LuCu5 (F-43m): calculated and measured properties

Formation energy: calculated: r2SCAN-L -0.18 eV/atom; LDA+SOC -0.191 eV/atom; r2SCAN meta-GGA -0.186 eV/atom; PET-MAD-S 1.6 (machine-learned potential) -0.18 eV/atom; HSE06 hybrid DFT -0.17 eV/atom; r2SCAN+SOC -0.191 eV/atom; DFT (PBEsol) -0.184 eV/atom | measured: -113 kJ/mol, or -0.195 eV per atom (formation enthalpy, give or take 0.02, by direct synthesis calorimetry)
Lattice constant a: calculated: r2SCAN meta-GGA 6.905 Å; DFT (PBEsol) 6.892 Å; DFT (PBE) 6.996 Å | measured: 6.97 Å (powder)